Calculated properties

Task: estimate the HSE06 result for Ru₂Sn₃Pb in Fmm2.
Answer: incompressibility 130 GPa

Task: estimate the PET-MAD-S 1.6+D3(BJ) (machine-learned potential) result for C₄H₃IN₂ in Pnma.
Answer: lowest zone-centre optic mode frequency (negative when imaginary) 28.46 cm⁻¹

Q: What does PBEsol+DMFT give for IrCoCu₂Al₆ in P3m1 (shear strain of +6.75% between the [0001] and [1-100] directions)?
A: The largest screened d-shell local moment in the paramagnetic phase is 0.083 Bohr magnetons, the max. instantaneous d moment is 1.304 Bohr magnetons and the mass enhancement factor is 1.088.

Task: estimate the PBEsol result for Al7Sb5As2 in R3m (at 3 GPa).
Answer: computed band gap E_g 0.54 eV

Task: estimate the PET-MAD-S 1.6+D3(BJ) (machine-learned potential) result for UBi2O6 in P-3m1 (+0.5% biaxial strain in the (0001) plane).
Answer: elastic strain energy 0.588 meV per atom and direction-averaged in-plane stress σ_ip (positive for tension) 1.356 GPa

Q: What does PET-OMat-S (machine-learned potential) give for ordered Zn₀.₃₇₅Hg₀.₆₂₅Se₀.₅Te₀.₅ in Cm?
A: The E_form is -0.30 eV atom⁻¹.

Task: estimate the PET-OMat-S (machine-learned potential) result for FePt2Ni in P4/mmm.
Answer: E_form -0.18 eV atom⁻¹

Task: estimate the LDA result for Ga₂Bi₂Te₅ in P-3m1 (remark: doubtful: it includes the strain energy of another functional's geometry).
Answer: E_form -0.18 eV atom⁻¹

Task: estimate the MACE-MPA-0 (machine-learned potential) result for MnCo₂Al₃ in P4/mmm.
Answer: E_form -0.50 eV atom⁻¹

Task: estimate the HSE06 result for BiAs₃Se₆ in P2₁/m (biaxial ε_∥ = -1.5%, (001) plane).
Answer: distance from Bi to its farthest first-shell neighbor 3.773 angstrom

Task: estimate the MACE-MPA-0 (machine-learned potential) result for PbZrS₃ in Pm-3m.
Answer: lowest zone-centre optic mode frequency (negative when imaginary) -112.0 cm⁻¹

Q: What does r2SCAN give for ordered In₀.₅Al₀.₅As₀.₇₅Sb₀.₂₅ in R3m?
A: The mean atomic volume is 27.1 Å³ per atom.

Task: estimate the PBEsol result for BeAg₂SnS₄ in I-42m.
Answer: incompressibility 70 GPa

Q: What does PBEsol give for CsGeO6Cl in P312 (-1.6% uniaxial strain along [11-20])?
A: The m_e* is 0.72 m0.

Q: What does HSE06 give for Pu₃Cd in P4mm?
A: The computed band gap E_g is 0.00 eV.

Task: estimate the LDA result for ordered SnS₁.₅Se₀.₅ in C2/m (remark: doubtful: it includes the strain energy of another functional's geometry).
Answer: energy per atom referenced to the P-1 atomic arrangement -0.530 meV per atom

Task: estimate the N12 result for CaBiSe2Br in C2/m (-1.5% biaxial strain in the (001) plane).
Answer: direction-averaged hole mass m_h (harmonic mean) 1.778 m0

Q: What does r2SCAN give for ordered YIn₀.₅Al₀.₅N₂ in C2/m?
A: The incompressibility is 184 GPa.

Q: What does r2SCAN give for Mn₈Sn in I4/mmm (uniaxial [001] strain of +1%)?
A: The lattice parameter a is 7.589 angstrom, the c-axis length is 3.620 angstrom, the mass density is 8.890 g/cm³, the mean distance to the closest neighbouring atom is 2.315 angstrom, the shortest Mn–neighbor distance in the first coordination shell is 2.270 angstrom and the distance from Mn to its farthest first-shell neighbor is 2.826 angstrom.

Experimentally, ErNiSb (F-43m) has a volume of 20.55 Å³/atom (diffraction).
Q: What does HSE06 give for half-Heusler ErNiSb?
A: The mean atomic volume is 20.6 Å³ per atom.

Task: estimate the MS2 result for MgAgAs-type TiPtGe (shear strain of +3.6% between the [001] and [110] directions) (remark: doubtful).
Answer: m_e* 0.62 m0

Experimentally, MoF6 (orthorhombic, Pnma) at ambient pressure has a density of 3.393 g/cm³ (173.83 K).
Q: What does HSE06+D3 give for molybdenum hexafluoride in P-31m (at a pressure of 1.5 GPa)?
A: The lattice parameter a is 4.885 angstrom, the c-axis length is 4.599 angstrom, the mass density is 3.668 g/cm³, the mean distance to the closest neighbouring atom is 1.820 angstrom, the shortest Mo–neighbor distance in the first coordination shell is 1.820 angstrom and the distance from Mo to its farthest first-shell neighbor is 1.820 angstrom.

Q: What does r2SCAN give for Rh₄CuAl₃ in Pmmm?
A: The mean atomic volume is 13.1 Å³ per atom.

Q: What does LDA give for ordered Ge₀.₅Sn₀.₅Hf₂C₂ in I-4?
A: The computed band gap E_g is 0.46 eV.